r2SCAN+D4 predicts that beta-quartz O2Si (biaxially strained by +1% in the (11-20) plane) has an energy relative to the unstrained cell of 1.657 meV/atom and a mean in-plane stress, positive in tension of 2.189 GPa.

DFT (PBE) predicts that tetragonal rutile O2Sn (relaxed from Imma) has a bulk modulus of 172 GPa. When it is measured, the bulk modulus is 205 GPa.

PET-OMat-S (machine-learned potential) gives C2SiTi (space group Cm) (biaxially strained by -2.4% in the (001) plane) a volume of 11.5 Å³/atom.

PET-OMAD-S (machine-learned potential) gives Al2InN6Sc3 (space group Cm) a volume of 13.0 Å³/atom.

DFT (PBEsol) gives KO3Ta (space group Pm-3m) (biaxially strained by +0.8% in the (111) plane) a volume of 12.8 Å³/atom. Measurements on unstrained KO3Ta (Pm-3m) find a volume of 12.69 Å³/atom (298 K, diffraction).

DFT (PBEsol) predicts that Ca2ClF3 (space group R3m) has an elastic constant C33 of 66.94 GPa, an elastic constant C44 of 18.83 GPa, a Poisson's ratio (Hill average) of 0.299, a longitudinal speed of sound in a polycrystal of 5.340 km/s, a transverse speed of sound in a polycrystal of 2.859 km/s and an elastic Debye temperature of 373.2 K.

GFN1-xTB (tight binding) predicts that Ge2Si3Sn5 (space group R3m) has an elastic constant C44 of 18.24 GPa.

DFT (r2SCAN) gives Co2Ni2PdPt3 (space group P4mm) (remark: doubtful: it includes the strain energy of another functional's geometry) a formation energy of -0.10 eV/atom.